Computed values

According to DFT (r2SCAN), hexagonal Fe4MnV [P-6m2, no. 187] (remark: doubtful: it includes the strain energy of another functional's geometry) has an E_f of 0.09 eV/atom.
At the DFT (PBEsol) level, orthorhombic SbVO4 [Cmmm, no. 65] (remark: doubtful) shows a calculated band gap of 0.00 eV.
At the HSE06@PBE level, tetragonal Al2InN3 [I-4m2, no. 119] shows a calculated band gap of 2.91 eV.
At the DFT (PBEsol) level, ferroelectric TaLiO3 ((0001) biaxial strain, ε = -1.2%) shows a unit-cell edge length a of 5.078 Å, a length of lattice vector c of 13.88 Å, a ρ of 7.585 g/cc, a mean NN distance of 1.930 Å, a shortest bond length from Li to its first coordination sphere of 2.006 Å and a maximum first-shell Li–neighbour separation r_max of 2.258 Å. As measured, unstrained TaLiO3 (R3c) has a density of 7450 kg/m³, or 7.45 g/cm³ (single crystal, trigonal 3m). As measured, unstrained TaLiO3 (rhombohedral, R3c) has a = 5.153, c = 13.755 Å.
At the SevenNet-0+D3(BJ) (machine-learned potential) level, cuprite Cu2O (biaxially strained by +2.4% in the (111) plane, cell otherwise fixed) (remark: without LO-TO splitting) shows a highest phonon wavenumber at q = 0 (without LO–TO splitting) of 558 cm-1. Measurements on unstrained Cu2O (cuprite, Pn-3m) find a highest zone-centre phonon of 605 cm⁻¹ (single crystal, infrared reflectance with Kramers-Kronig transformation).
According to DFT (r2SCAN), spinel CdY2S4 [Fd-3m, no. 227] ((001) biaxial strain, ε = -0.5%) has a harmonic mean of the directional hole effective masses of 0.567 m0, a strain energy per atom of 0.293 meV/atom and an average in-plane normal stress (+ tensile, − compressive) of -0.380 GPa.
According to vdW-DF-cx, tetragonal Ag2LiCsCl6 [I-4m2, no. 119] (under 1.5 GPa pressure) has an atomic volume of 25.2 Å^3/atom.
At the SevenNet-l3i5 (machine-learned potential) level, cubic Ag3Pt [Pm-3m, no. 221] (remark: without LO-TO splitting) shows a highest phonon wavenumber at q = 0 (without LO–TO splitting) of 164 cm-1.
According to bond-order (force field), zinc-blende CdTe ((111) biaxial strain, ε = +3%) has a min. optical phonon freq. at Γ (imag. as negative) of 175.6 cm-1.
At the DFT (PBEsol) level, monoclinic TaPb2LaO6 [C2/m, no. 12] ((001) biaxial strain, ε = +1.2%) shows an atomic volume of 15.3 Å^3/atom.
At the DFT (PBEsol) level, trigonal LuYO3 [P-3m1, no. 164] shows an elastic stiffness constant C44 of 93.26 GPa, a Poisson's ratio from the Hill-averaged bulk and shear moduli of 0.353, a polycrystalline P-wave velocity of 5.311 km s⁻¹, a transverse sound velocity v_t of the polycrystalline aggregate of 2.528 km s⁻¹ and a θ_D^el of 362.8 K.
According to DFT (PBE), Ti2Rh3Co3 [P-4m2] (+0.5% biaxial strain in the (001) plane) has an electronic DOS in a window of about ±0.2 eV centered on the Fermi energy of 1.215 states/eV per atom, an electron spin polarization in an energy window around E_F of -22.97 %, a maximum site-projected spin moment of 0.791 Bohr magnetons, a strain energy per atom of 0.393 meV/atom and an average in-plane normal stress (+ tensile, − compressive) of 1.254 GPa.
According to DFT (PBE), tetragonal Ag2Y [I4/mmm, no. 139] (lattice parameters set to ScAg2 values) (remark: without LO-TO splitting) has a highest phonon wavenumber at q = 0 (without LO–TO splitting) of 204 cm-1.
According to hybrid DFT (HSE06), monoclinic MoWSi4 [P2, no. 3] ((001) biaxial strain, ε = +3%) has a calculated band gap of 0.41 eV.
At the DFT (PBEsol) level, monoclinic TiZrO4 [C2, no. 5] (lattice parameters set to ZrSnO4 values) shows a calculated smallest valence-to-conduction band gap at the same k-point of 3.608 eV. When unstrained TiZrO4 (alloy, Pbcn) is measured, the band gap is 3.65 eV (diffuse reflectance at room temperature).
At the DFT-LDA level, SnMoSe4 [P-6m2] (+2.25% biaxial strain in the (0001) plane) shows an atomic volume of 21.9 Å^3/atom.
At the DFT (r2SCAN) level, monoclinic NiAgP2O7 [Cc, no. 9] shows a magnetic moment of 0.18 μB per atom.
At the DFT (PBEsol) level, trigonal Zn2SeTe [P3m1, no. 156] ((0001) biaxial strain, ε = +1%) shows a calculated smallest valence-to-conduction band gap at the same k-point of 0.493 eV. Experimentally, unstrained ZnSe0.5Te0.5 (alloy, F-43m) has a band gap of 2.3 eV.
At the DFT (PBEsol) level, alpha-CsSb shows an E_f of -0.47 eV/atom.
At the mBJ level, trigonal Zn4CdS5 [P3m1, no. 156] ((0001) biaxial strain, ε = -1%) shows a harmonic mean of the directional hole effective masses of 0.872 m0.
At the WC level, tetragonal Ti2ZrBa3O9 [P4mm, no. 99] (under 15 GPa pressure) (remark: doubtful) shows a harmonic mean of the directional hole effective masses of 1.148 m0.
According to MACE-MPA-0 (machine-learned potential), trigonal CuMgO2 [P3m1, no. 156] has an E_f of -1.64 eV/atom.
According to DFT (PBE), cubic perovskite KZnF3 [Pm-3m] has a calculated smallest valence-to-conduction band gap at the same k-point of 5.223 eV.
At the DFT (PBE) level, trigonal PbAlIn2Sr2 [P3m1, no. 156] (remark: doubtful) shows a length of lattice vector c of 8.610 Å.
At the DFT (r2SCAN) level, monoclinic FeLiP2O7 [P21, no. 4] shows a magnetic moment of 0.00 μB per atom.
According to DFT-LDA, monoclinic CuNi [C2/m, no. 12] (+1.2% [010] uniaxial strain) has a unit-cell edge length a of 8.111 Å, a b-axis length of 2.483 Å, a length of lattice vector c of 4.236 Å, a ρ of 9.681 g/cc, a mean NN distance of 2.417 Å and a shortest bond length from Ni to its first coordination sphere of 2.407 Å.
At the PW91 level, tetragonal BiNi2Y5 [I4/mcm, no. 140] (remark: doubtful: the average over energy may be far from the value at the Fermi level itself, and can even change the other way) shows an electronic DOS in a window of about ±0.4 eV centered on the Fermi energy of 1.025 states/eV per atom.
According to PW91, tetragonal Al2Pt [I4/mmm, no. 139] ((001) biaxial strain, ε = -3%) has an electronic DOS in a window of about ±0.2 eV centered on the Fermi energy of 0.222 states/eV per atom, an avg. Fermi velocity v_F of 9.925 10⁵ m/s, a strain energy per atom of 25.90 meV/atom and an average in-plane normal stress (+ tensile, − compressive) of -9.299 GPa.
According to DFT (PBE), cubic RuSi2 [Fm-3m, no. 225] has a unit-cell edge length a of 5.679 Å, a ρ of 5.701 g/cc, a mean NN distance of 2.459 Å and a d_min(Ru–any atom) of 2.459 Å.
At the DFT (PBEsol) level, gamma-MgH2 [Pbcn] shows a harmonic mean of the directional hole effective masses of 1.088 m0.
According to hybrid DFT (HSE06), rhombohedral Al2PSb [R3m, no. 160] (under 8 GPa pressure) has a calculated smallest valence-to-conduction band gap at the same k-point of 1.362 eV.
At the DFT-LDA level, hexagonal ScB5P6 [P-62m, no. 189] shows an electronic DOS in a window of about ±0.4 eV centered on the Fermi energy of 0.177 states/eV per atom.